crystal  space group  case  expt.  functional  remark  result
hexagonal BaSi₂  P6/mmm  -  -  PET-OMAD-S (machine-learned potential)  -  shear modulus (Hill average) 16.48 GPa; Young's modulus (Hill average) 44.52 GPa; elastic constant C11 63.69 GPa; elastic constant C12 55.72 GPa; elastic constant C13 30.58 GPa; elastic constant C33 86.65 GPa
tetragonal Co₄FeGa₂Zn  P4/mmm  -  -  DFT-PBEsol  -  net moment 0.59 μB per atom
hexagonal Ni₃Sn  P6₃/mmc  -  volume 12.89 Å³/atom (diffraction)  DFT-r2SCAN  -  volume 12.6 Å³ per atom
tetragonal Au₂HfNi₂Si₄Zr  P-4m2  (2+2) SL  -  vdW-DF  doubtful: it includes the strain energy of another functional's geometry  energy of formation -0.27 eV per atom
rhombohedral BrSbSr₂  R-3m  -  -  DFT-r2SCAN  doubtful  mean electron mass 0.30 electron masses
monoclinic BrClILa  Pm  (3+3) SL  -  DFT-r2SCAN  -  volume 32.4 Å³ per atom
trigonal Bi₂Eu₂Sr  P-3m1  -  -  DFT-r2SCAN  -  energy of formation -1.06 eV per atom
monoclinic AsGa₂In₂PSb₂  P2  (1+1) SL  -  DFT-r2SCAN  -  energy of formation -0.26 eV per atom
TaSbRh6  P4/mmm  2 + 2 superlattice  -  DFT-r2SCAN  -  density 12.93 g/cm³; mean distance to the nearest neighbour 2.722 Å; lattice constant a 3.890 Å; lattice constant c 15.62 Å; mean distance from Ta to its 12 nearest neighbours 2.731 Å; mean distance from Sb to its 12 nearest neighbours 2.778 Å
hexagonal GePdPt  P6₃mc  -  -  DFT-r2SCAN  -  density of states within about 0.4 eV of the Fermi level 0.316 states/eV per atom
hexagonal C₂GePTi₄  P-6m2  -  -  vdW-DF  -  density of states within about 0.4 eV of the Fermi level 0.421 states/eV per atom
cubic AlInPd₆  Fm-3m  (1+1) SL  -  OFR2  -  volume 15.0 Å³ per atom
trigonal Cd₂Ni₃Pd₃  P-3m1  (2+2) SL  -  DFT-PBEsol  -  volume 14.1 Å³ per atom
tetragonal Co₈MoPt₂W  P-4m2  (1+1) SL  -  PET-OMat-S (machine-learned potential)  -  volume 12.1 Å³ per atom
InBiTe2  R-3m  -  -  DFT-HSE06  -  energy of formation -0.28 eV per atom
cubic CaF₂  Fm-3m  -  bulk modulus 84.5 GPa (298 K, ultrasonic pulse superposition)  AFQMC  -  bulk modulus 86 GPa
tetragonal AsCuZr₄  P4/mcc  -  -  PET-OMat-S (machine-learned potential)  -  shear modulus (Hill average) 39.22 GPa; Young's modulus (Hill average) 105.3 GPa; elastic constant C11 171.7 GPa; elastic constant C12 85.70 GPa; elastic constant C13 81.64 GPa; elastic constant C33 162.1 GPa
PtRhIn4  P4/mmm  1 + 1 superlattice  -  DFT-PBEsol  -  volume 21.2 Å³ per atom
tetragonal Co₂MnMoNi₄  P4/mmm  (1+1) SL  -  DFT-PBEsol  -  energy of formation -0.05 eV per atom
PbGe5  P21/m  -  -  DFT (LDA)  -  density of states within about 0.4 eV of the Fermi level 0.120 states/eV per atom
trigonal Se₂V  P-3m1  -  -  r²SCAN+SOC  not the ground state; doubtful  density of states within about 0.4 eV of the Fermi level 0.645 states/eV per atom
tetragonal FeNi₂W  P4/mmm  -  -  RPA@PBEsol  doubtful: it includes the strain energy of another functional's geometry  energy of formation 0.08 eV per atom
tetragonal CdMgSeTe  P4/mmm  (3+3) SL  -  PET-OMAD-S (machine-learned potential)  -  energy of formation -0.67 eV per atom
monoclinic CSi₄Sn  Cm  -  -  DFT-PBEsol  -  energy of formation 0.28 eV per atom
rhombohedral Al₃CoNi₂Ru₂  R3m  -  -  HISS  -  computed band gap 0.00 eV
cubic AlSe  Fm-3m  -  -  RPA@r²SCAN  -  energy of formation -0.54 eV per atom
VMn2  I4/mmm  -  -  DFT-PBEsol  -  energy of formation -0.14 eV per atom
Pd3Cu2Sb  Cmmm  -  -  PET-MAD-S 1.6 (machine-learned potential)  -  energy of formation -0.26 eV per atom
MgGa2Se4  P-42m  -  -  TM  doubtful: it includes the strain energy of another functional's geometry  energy of formation -0.77 eV per atom
Mg2TaPt3  P4/mmm  -  -  DFT-HSE06  -  energy of formation -0.89 eV per atom
CoRhIn4  Pmmm  1 + 1 superlattice  -  DFT-r2SCAN  -  mean distance from Co to its 10 nearest neighbours 2.734 Å
orthorhombic Mo₃Nb₂Ti  Cmmm  -  -  DFT-PBEsol  -  energy of formation -0.10 eV per atom